Simulation summary

Task: estimate the r2SCAN+rVV10 result for monoclinic palladium fluoride (PdF2) (No. 14).
Answer: ΔE_f -1.35 eV atom⁻¹
In the lab, PdF2 (P42/mnm) shows a formation enthalpy of -495 kJ/mol (at 298 K, by solution calorimetry).

Q: What does DFT-r2SCAN give for Ni2MnSi (P4/mmm)?
A: The ΔE_f is -0.40 eV atom⁻¹.

Task: estimate the DFT-r2SCAN result for HfTiN (Pmn21).
Answer: ΔE_f -1.36 eV atom⁻¹

Task: estimate the DFT-r2SCAN result for Ta2Nb5 (C2/m).
Answer: ΔE_f 0.00 eV atom⁻¹

Q: What does DFT-r2SCAN give for tetragonal intermetallic Y5Sc4Pd4 (No. 87)?
A: The ΔE_f is -0.55 eV atom⁻¹.

Q: What does r2SCAN+rVV10 give for triclinic AuSe2Br6 (No. 2)?
A: The ΔE_f is -0.12 eV atom⁻¹.

Task: estimate the DFT-r2SCAN result for hexagonal praseodymium zinc germanide (Pr2Zn6Ge3) (No. 189).
Answer: ΔE_f -0.48 eV atom⁻¹

Q: What does DFT-r2SCAN give for monoclinic intermetallic La3Rh4In7 (No. 12)?
A: The ΔE_f is -0.68 eV atom⁻¹.

Task: estimate the DFT-r2SCAN result for rhombohedral intermetallic Ba2Zn3 (No. 166).
Answer: ΔE_f -0.12 eV atom⁻¹

Q: What does r2SCAN+U give for Ra2NiPuO6 (Fm-3m)?
A: The ΔE_f is -2.69 eV atom⁻¹.

Q: What does r2SCAN+rVV10 give for triclinic C18H22N2O4 (No. 2)?
A: The ΔE_f is -0.26 eV atom⁻¹.

Task: estimate the DFT-r2SCAN result for monoclinic Cs2Os2OF10 (No. 13).
Answer: ΔE_f -2.36 eV atom⁻¹

Q: What does DFT-r2SCAN give for cubic platinum bismuth arsenide (PtBiAs) (No. 198)?
A: The ΔE_f is -0.38 eV atom⁻¹.

Q: What does DFT-r2SCAN give for orthorhombic intermetallic Ti4Ru3Rh (No. 47)?
A: The ΔE_f is -0.83 eV atom⁻¹.

Task: estimate the DFT-r2SCAN result for monoclinic intermetallic MnPd4Al (No. 12).
Answer: ΔE_f -0.61 eV atom⁻¹

Task: estimate the r2SCAN+rVV10 result for monoclinic zinc technetium bromide (Zn2TcBr8) (No. 12).
Answer: ΔE_f -0.75 eV atom⁻¹